compound  space group  theory  result  experimental value
Ca3PdAs2  Pnma  r²SCAN  mean atoms-in-molecules (AIM) basin volume for Ca 14.9 Å³; mean atoms-in-molecules (AIM) basin volume for Pd 25.2 Å³; mean atoms-in-molecules (AIM) basin volume for As 37.4 Å³  -
intermetallic In5Al  No. 8  r²SCAN  imaginary part of the interband dielectric function at 3 eV 5.5; imaginary part of the interband dielectric function at 5 eV 1.1  -
CsKSnF6 (cesium potassium tin fluoride)  No. 149  r²SCAN  E above hull 37 meV/atom; cohesive energy (E_coh) 4.08 eV per atom; crystal density 3.27 g/cm^3; ΔHf (incl. SOC) -2.962 eV per atom  -
intermetallic Hf4IrPt3  No. 25  r²SCAN  shear modulus 52.8 GPa; E-modulus 145 GPa; transverse contraction ratio 0.37; crystal density 16.7 g/cm^3; bulk modulus under hydrostatic loading 187 GPa; AU 2.6  -
ZrOSCl6  No. 14  r2SCAN+rVV10  O quadrupolar coupling constant CQ (absolute value) 7.81 MHz; maximum oxygen nuclear quadrupole resonance (NQR) frequency 2.33 MHz; electric field gradient Vzz at S -18.1 ×10²¹ V/m²; ηQ(S) 0.05; S quadrupolar coupling constant CQ (absolute value) 30.4 MHz; maximum sulfur nuclear quadrupole resonance (NQR) frequency 15.2 MHz  -
intermetallic NiRh4ZnIn2  No. 123  r²SCAN  ε′(633 nm) -3.6; imaginary permittivity ε″ at 633 nm 24  -
ordered Pd3Sn0.75Ge0.25  No. 123  r²SCAN  D(EF) with spin-orbit interaction 0.24 per eV per atom  -
KAuF6 (potassium gold fluoride)  No. 166  r²SCAN  mh* (ab plane) 3.7 m_0; mh* (∥ c) 9.1 m_0  -
ordered Hf0.75Zr0.25Pt  No. 6  r²SCAN  Bader partial charge averaged over Hf sites 1.84 e; Bader partial charge averaged over Zr sites 1.79 e; Bader partial charge averaged over Pt sites -1.83 e  -
BaGa2GeS6  No. 15  r2SCAN+rVV10  theoretical minimum vertical gap between the valence and conduction bands 2.43 eV  BaGa2GeS6 (alloy, R3): band gap 3.23 eV
Sr2CaAg4Zn3  P-4m2  r²SCAN  orbital-resolved DOS at EF for Sr 4d (eV⁻¹ per Sr atom) 0.71; orbital-resolved DOS at EF for Ca 3d (eV⁻¹ per Ca atom) 0.65; orbital-resolved DOS at EF for Ag 4d (eV⁻¹ per Ag atom) 0.035; orbital-resolved DOS at EF for Zn 3d (eV⁻¹ per Zn atom) 0.005  -
CrV3O8 (chromium vanadium oxide)  No. 8  r2SCAN+U  shear modulus 74.3 GPa; E-modulus 195 GPa; transverse contraction ratio 0.31; crystal density 4.06 g/cm^3; bulk modulus under hydrostatic loading 172 GPa; AU 0.58  -